| formula | symmetry | system | method | result | experiment |
|---|---|---|---|---|---|
| zinc-blende strontium oxide | - | - | AM05 | mean atomic volume 21.5 Å3/atom | SrO (Fm-3m): volume = 17.01 Å³/atom (diffraction) |
| Ca5CrNi2O8 | P4/mmm | - | DFT-r2SCAN | ΔHf -2.42 eV per atom | - |
| kesterite-type CZTS | - | (110) biaxial strain, ε = +0.8% | PET-OMat-S (machine-learned potential) | energy relative to the unstrained structure 1.022 meV/atom; ⟨σ∥⟩ (tension positive) 0.988 GPa | - |
| Mg3ZnSTe3 | #160 | - | PET-OMat-S (machine-learned potential) | K0 39 GPa | - |